DFT-PBEsol predicts that Sr2HfSnO6 [P4/mcc, #124] has a calculated energy band gap of 3.64 eV.
In experiments on AlPO4 (P3221), the volume is 12.88 Å³/atom (298 K, diffraction). DFT-r2SCAN predicts that cristobalite-type AlPO4 [I-4, #82] has an atomic volume of 15.4 Å³/atom.
DFT-HSE06 gives Ba2SmCu3O7 [Pmmm] a maximum local spin moment of 4.921 μ_B.
DFT-PBEsol gives RuPt [P4/mmm, #123] (biaxial ε∥ = -0.8%, (001) plane) a lowest zone-center optical phonon frequency (negative if imaginary) of 163.2 cm-1.
DFT-PBE predicts that zinc-blende BeTe has a formation energy of -0.24 eV atom⁻¹.
r2SCAN+SOC gives HfTa [Cmmm, #65] a formation energy of 0.19 eV atom⁻¹.
DFT-PBE gives CuZnAs [F-43m] (+2% biaxial strain in the (001) plane) an atomic volume of 17.6 Å³/atom.
Measurements on Si0.5Ge0.5 (alloy, amorphous) find an optical gap of 1.45 eV (film, hydrogenated a-Si,Ge:H, about 50 at.% Ge, glow discharge, Tauc plot). DFT-PBE predicts that ordered Si0.5Ge0.5 [R-3m, #166] (biaxial ε∥ = -1.5%, (11-20) plane) has a calculated energy band gap of 0.35 eV.
Experiment gives LiBr (Fm-3m) a highest zone-centre phonon of 170 cm⁻¹ (film, far-infrared transmission). DFT (LDA) predicts that LiBr [I4/mmm, #139] (using the LiCl cell parameters) (remark: without LO-TO splitting) has a highest-frequency Γ mode without LO–TO splitting of 396 cm-1.
DFT-PBE gives ZnCuSi2 [Pmn2_1, #31] (using the CoCuSi2 cell parameters) a density of states within about 0.2 eV of the Fermi energy of 0.332 states/eV per atom.
DFT-r2SCAN predicts that Ti3CrCN3 [Cm, #8] (-1% uniaxial strain parallel to [001]) has a density of states within about 0.2 eV of the Fermi energy of 0.291 states/eV per atom, a spin polarization P close to the Fermi level of -35.65 %, a maximum local spin moment of 2.059 μ_B, a ΔE vs. the undeformed cell of 1.404 meV atom⁻¹ and an axial stress under uniaxial loading (tensile positive) of -4.868 GPa.
DFT-r2SCAN gives SrSb2Cr2O8 [R-3, #148] a maximum local spin moment of 2.870 μ_B.
DFT-PBEsol predicts that HfTiO4 [P-4m2] (remark: doubtful) has a reciprocal of the direction-averaged inverse hole effective mass of 1.152 m₀.
HSE06@PBE predicts that MgCd2S2Se [P3m1, #156] (biaxial ε∥ = -1.6%, (11-20) plane) has a calculated smallest direct gap of 1.980 eV.
revPBE gives Hf2Au [I4/mmm, #139] (biaxial ε∥ = +4.5%, (001) plane) (remark: without LO-TO splitting) a highest-frequency Γ mode without LO–TO splitting of 160 cm-1.
DFT (LDA) gives MgGeO2 [P4mm] a reciprocal of the direction-averaged inverse hole effective mass of 1.136 m₀.
MACE-MPA-0 (machine-learned potential) gives PbAl2ZrO6 [Imm2, #44] a lowest zone-center optical phonon frequency (negative if imaginary) of -198.9 cm-1.
mBJ predicts that CO2 [P6_222, #180] has a calculated energy band gap of 7.41 eV.
DFT-r2SCAN predicts that MgMn6Sn6 [P6/mmm] (spins alternating (0001) planes) (remark: doubtful: it includes the strain energy of another functional's geometry) has an energy difference ΔE with respect to the ferromagnetically initialised state of 20.85 meV per Mn atom.
PET-OMat-S (machine-learned potential) gives TiNbAl6 [P4/mmm, #123] a C44 of 90.03 GPa, a polycrystalline Poisson's ratio ν (Hill average) of 0.191, a polycrystalline longitudinal sound velocity of 7.583 km/s, a polycrystalline shear wave velocity of 4.688 km/s and a Debye temperature derived from elastic moduli of 611.9 K.
LDA+U gives AgCrSSe [R3m, #160] a total magnetic moment per atom of 0.75 Bohr magnetons per atom.
PET-MAD-S 1.6+D3(BJ) (machine-learned potential) predicts that Ba2TiSnO6 [P4/mmm, #123] (biaxial ε∥ = +2.4%, (001) plane) has an atomic volume of 13.8 Å³/atom.
Measurements on NaCaVO4 (Cmcm) find a = 5.86, b = 9.255, c = 7.124 Å (diffraction, on the paper's own axes). PBE+U predicts that NaCaVO4 [Cmcm, #63] has a lattice parameter a of 5.973 Å, a b lattice parameter of 9.414 Å and a lattice parameter c of 7.195 Å.
PW91 predicts that SrAl2TiO6 [R32, #155] (P = 7.5 GPa) has a reciprocal of the direction-averaged inverse hole effective mass of 1.339 m₀.
DFT-r2SCAN gives Ba2SnPbO6 [P4/mmm, #123] (67% unlike-species pairs, P4/mmm ordering) an atomic volume of 15.0 Å³/atom.
PET-OMAD-S (machine-learned potential) predicts that Ta3VW2N6 [Pmm2, #25] has a G_Hill of 196.1 GPa, an isotropic Young's modulus in the Voigt–Reuss–Hill (VRH) scheme of 492.2 GPa, a polycrystalline Poisson's ratio ν (Hill average) of 0.255, a polycrystalline longitudinal sound velocity of 6.465 km/s, a polycrystalline shear wave velocity of 3.706 km/s and a Debye temperature derived from elastic moduli of 566.4 K.
PET-MAD-S 1.6+D3(BJ) (machine-learned potential) gives ordered BiSbS1.5Te1.5 [Cm, #8] a lowest zone-center optical phonon frequency (negative if imaginary) of 33.07 cm-1.
SCAN gives NaNbO2S [P4/mmm, #123] (P = 15 GPa) (remark: doubtful) a reciprocal of the direction-averaged inverse hole effective mass of 0.228 m₀.
PET-OMat-S (machine-learned potential) gives ordered Sn0.5Ge0.5Sb2Se4 [Cm, #8] (biaxial ε∥ = -1.5%, (010) plane) an atomic volume of 28.6 Å³/atom.
Measurements on Ga3AlN4 (alloy, P63mc) find a band gap of 3.95 eV (film, 106 nm, 300 K, spectroscopic ellipsometry). HSE06@PBE gives Ga3AlN4 [Pm] (-2% biaxial strain in the (001) plane) a calculated smallest direct gap of 3.910 eV.
DFT-PBE gives RhCo2Ni [Pmm2, #25] an atomic volume of 11.9 Å³/atom.
DFT (LDA) predicts that MoSeS [P-3m1, #164] (biaxial ε∥ = -1.6%, (0001) plane) (remark: doubtful) has a me* of 0.56 m₀.